{"formula": "Ge", "sg": "Ia-3", "case": "at 4 GPa", "experiment": "Ge (Fd-3m) at ambient pressure: volume 22.63 Å³/atom (diffraction)", "xc": "Tersoff (force field)", "volume [Å³ per atom]": 20.0}
{"formula": "Ca2CrReO6", "sg": "Fm-3m", "xc": "PBE", "remark": "doubtful", "density of states within about 0.2 eV of the Fermi level [states/eV per atom]": 0.230, "spin polarisation near the Fermi level [%]": -99.79, "largest spin moment on one atom [μB]": 1.951}
{"formula": "ordered In0.5Ga0.5Se", "case": "2D slab", "xc": "revPBE", "remark": "doubtful", "ionization energy [eV]": 5.64}
{"formula": "AlB7N8", "sg": "Fmm2", "case": "at 2 GPa", "xc": "HSE06", "theoretical smallest direct gap [eV]": 4.991}
{"formula": "ordered Zr0.5Ti0.5O2", "sg": "Cm", "case": "ε_biax = +3% in the (001) plane", "xc": "LDA", "hole mass (harmonic mean over directions) [m_e]": 1.455}
{"formula": "Sb2Fe2P3Cl3", "sg": "Pmm2", "xc": "PBEsol", "volume [Å³ per atom]": 19.7}
{"formula": "ordered MgS0.25Se0.75", "sg": "Pm", "case": "uniaxial strain ε = -1.2% along [001]", "xc": "vdW-DF-cx", "energy relative to the unstrained cell [meV/atom]": 0.491, "uniaxial stress, positive in tension [GPa]": -0.495}
{"formula": "Co3Pd", "sg": "Pmmm", "xc": "r²SCAN", "density of states within about 0.2 eV of the Fermi level [states/eV per atom]": 0.840, "mean Fermi velocity [10⁵ m/s]": 3.545, "spin polarisation near the Fermi level [%]": -69.07, "largest spin moment on one atom [μB]": 1.997}